Calculated properties

ordered ZnSe₀.₇₅Te₀.₂₅ [P3m1] by r²SCAN => harmonic mean of the directional hole effective masses 0.312 m0
GeTi₃O₈ [R3m], under biaxial strain of +3.6% in the (0001) plane, other dimensions fixed by LDA (remark: doubtful) => harmonic mean of the directional hole effective masses 1.464 m0
Rb4ZrSe4 [P-43m] by optB88-vdW (remark: doubtful) => harmonic mean of the directional hole effective masses 4.940 m0
Ga₃InCu₄O₈ [P3̄m1], -1% isotropic strain within the (101̄0) plane by optB88-vdW (remark: doubtful) => harmonic mean of the directional hole effective masses 1.810 m0
InAlSc₂N₄ [Fmmm] by PBEsol (remark: doubtful) => harmonic mean of the directional hole effective masses 0.690 m0
cubic TaNaO₃ [Pm3̄m], at p = 8 GPa by LDA (remark: doubtful) => harmonic mean of the directional hole effective masses 1.553 m0
Nb₂KRbO₆ [P4/mmm], uniaxial strain ε = -1.6% along [001] by r²SCAN (remark: doubtful) => harmonic mean of the directional hole effective masses 1.461 m0
ordered In₁.₅Ga₀.₅S₃ [R3], -1.5% isotropic strain within the (0001) plane by revTPSS => harmonic mean of the directional hole effective masses 0.628 m0, strain energy per atom 4.985 meV per atom, ⟨σ_∥⟩ (tension positive) -2.374 GPa
Ga3Al3P2As4 [P3m1] by PBEsol => harmonic mean of the directional hole effective masses 0.194 m0
Zn2PbGeO6 [R3] by mBJ (remark: doubtful) => harmonic mean of the directional hole effective masses 2.510 m0
rocksalt KI, at p = 3 GPa by r²SCAN => harmonic mean of the directional hole effective masses 0.874 m0, temperature of fusion (T_fus) 1293 K [measured: KI (Fm-3m) at ambient pressure: melting point 958 K]
AlGa₂In₂N₅ [C222₁] by TASK => harmonic mean of the directional hole effective masses 0.393 m0
ordered Ge₀.₂₅Si₀.₇₅O₂ [Immm] by PBEsol => harmonic mean of the directional hole effective masses 1.239 m0
Ti₃SrBa₂O₉ [Pm], -2.4% isotropic strain within the (001) plane by r2SCAN+rVV10 => harmonic mean of the directional hole effective masses 1.464 m0
ordered In₀.₅Ga₀.₅N [Cm], under +1.8% shear between [100] and [010] by PBE+D3(BJ) => harmonic mean of the directional hole effective masses 0.169 m0, strain energy per atom 0.798 meV per atom, shear component of the stress tensor 1.048 GPa
SnSi3O8 [P3], at 1.5 GPa by r²SCAN => harmonic mean of the directional hole effective masses 2.330 m0